DFT (r2SCAN) gives FeSi-type ruthenium monosilicide (+2.4% uniaxial strain along [110], other dimensions held) an E_strain of 8.739 meV/atom and a uniaxial stress σ (positive in tension) of 8.712 GPa. DFT-PBEsol predicts that Cd2FeHgTe4 in Pmm2 (+0.75% uniaxial strain along [010]) has a largest local spin magnetic moment μ_spin of 3.069 μB, an E_strain of 0.239 meV/atom and a uniaxial stress σ (positive in tension) of 0.315 GPa. DFT-PBEsol gives Ga3BN2As2 in Pm a cell volume per atom of 13.7 Å³ per atom. DD-r²SCANH gives InGaAl5As7 in R3m (on the lattice of InGaAl5P7) a calculated lowest direct bandgap of 2.168 eV. AM05 predicts that HfNb2Ta6C6 in Immm has a DOS within ~0.4 eV of E_F of 0.427 states/eV per atom. DFT-PBEsol gives ordered InP0.25As0.25Sb0.5 in I-42m a cell volume per atom of 30.5 Å³ per atom. PET-OMat-S (machine-learned potential) predicts that NbCo3 in I4/mmm has a bulk modulus K of 193 GPa. DFT (LDA) gives ScPtCuGa in F-43m a cell volume per atom of 14.7 Å³ per atom. MS-PBEl gives carbon disulfide in P6_3/mmc (at 1.5 GPa) a DOS within ~0.2 eV of E_F of 0.576 states/eV per atom. DFT-PBEsol gives BaAgCl6 in R-3m a cell volume per atom of 25.0 Å³ per atom. optB88-vdW gives MnRh2Cd4 in P4/mmm (on the lattice of MnRh2Ga4) a calculated band gap E_g of 0.00 eV. DFT (r2SCAN) gives MgPdAu6 in I4/mmm a cell length c of 16.70 angstrom, a mass per unit volume of 15.97 g/cm3, a mean NN distance of 2.850 angstrom, a shortest bond length from Pd to its first coordination sphere of 2.846 angstrom and a maximum first-shell bond length around palladium of 2.859 angstrom. PBEsol+D3 gives phosphorus trifluoride in Ama2 (-1.5% biaxial strain in the (100) plane) a conduction-band effective mass of 1.68 m₀. hybrid DFT (HSE06) predicts that Sc4BiSe3 in Pmmm (+1.2% uniaxial strain along [010]) has a calculated band gap E_g of 0.00 eV. RS-DDH predicts that zinc-blende beryllium sulfide in F-43m (+2% biaxial strain in the (001) plane) has a calculated band gap E_g of 4.13 eV. When unstrained BeS (F-43m) is measured, the band gap is 5.5 eV. PET-OMAD-S (machine-learned potential) gives Sc4PdAg3 in P4/mmm an elastic stiffness c44 of 49.61 GPa, a Hill-averaged Poisson ratio of 0.336, a longitudinal sound speed in the polycrystalline material of 4.501 km s⁻¹, a polycrystalline transverse sound velocity of 2.237 km s⁻¹ and a θ_D from the mean sound velocity of 281.1 K. DFT-PBEsol gives In2Au4BiSb in Amm2 (-1.6% uniaxial strain along [010]) (remark: doubtful) an E_strain of 0.584 meV/atom. hybrid DFT (HSE06) gives NbMn4Co in F-43m (remark: doubtful: the cell isn't fully relaxed) a calculated band gap E_g of 0.00 eV. vdW-DF2 gives murdochite-type Mg6MnO8 (remark: doubtful: it includes the strain energy of another functional's geometry) an enthalpy of formation of -2.95 eV per atom. MVS predicts that Sc3Ag3Te2Se4 in C2/m (+3.38% shear strain between [001] and [010]) has a calculated lowest direct bandgap of 1.406 eV. MEAM (force field) predicts that FePt5 in C2/m (+1% biaxial strain in the (100) plane) has a cell volume per atom of 14.6 Å³ per atom. rVV10 gives C2N4O4S3 in C2/c (-3% biaxial strain in the (001) plane, other dimensions held) a harmonic mean of the directional hole effective masses of 3.191 m₀, an E_strain of 3.627 meV/atom and a half-trace of the in-plane stress tensor (compression negative) of -1.480 GPa. MACE-MPA-0 (machine-learned potential) predicts that ordered BeSn0.5Ge0.5Sb2 in I-4 has an elastic stiffness c44 of 32.88 GPa, a Hill-averaged Poisson ratio of 0.315, a longitudinal sound speed in the polycrystalline material of 4.154 km s⁻¹, a polycrystalline transverse sound velocity of 2.157 km s⁻¹ and a θ_D from the mean sound velocity of 238.9 K. rSCAN predicts that V3SnO8 in P2 has a net spin moment of 0.25 Bohr magnetons per atom. r²SCAN+D3(BJ) predicts that zirconium trisulfide in Cmcm (remark: doubtful) has a harmonic mean of the directional hole effective masses of 1.248 m₀. In experiments on ZrS3 (P21/m), the hole mass is 0.87 m_e (along b, nano-ARPES). DFT (r2SCAN) gives V4Zn4Co in I4/mmm a mass per unit volume of 7.356 g/cm3, a mean NN distance of 2.509 angstrom, a unit cell dimension a of 8.746 angstrom, a cell length c of 3.094 angstrom and a mean distance d_avg of the 12 nearest atoms from the Zn site of 2.709 angstrom. r²SCAN+SOC gives L12 VPd3 (+4.5% uniaxial strain along [001], other dimensions held) a highest atom-resolved orbital moment m_L in absolute value of 0.027 μB. rev-vdW-DF2 predicts that PtSi2O4 in P2_1/c (-3% uniaxial strain along [100]) has a cell volume per atom of 10.6 Å³ per atom. hybrid DFT (HSE06) gives CdSc4Sb4Se in R3m a calculated lowest direct bandgap of 1.919 eV. DFT (r2SCAN) predicts that Ba2CaB6O12 in R-3 has an absorption edge at α = 10 μm⁻¹ of 7.303 eV, an optical reflectance for 589 nm light of 6.581 %, a refractive index n (λ = 589 nm) of 1.690, an extinction coefficient k at 589 nm of 0.000, a refractive index n (λ = 193 nm) of 1.994 and an extinction coefficient k at 193 nm of 0.030. PBEsol+D3(BJ) gives Sr in Im-3m a bulk modulus K of 14 GPa. Experimentally, Sr (Fm-3m) has a bulk modulus of 11.6 GPa (298 K, isothermal). DFT (LDA) gives MnFe in R-3m a DOS within ~0.2 eV of E_F of 1.660 states/eV per atom, a mean Fermi velocity ⟨v_F⟩ of 3.125 10⁵ m/s and a largest local spin magnetic moment μ_spin of 0.000 μB.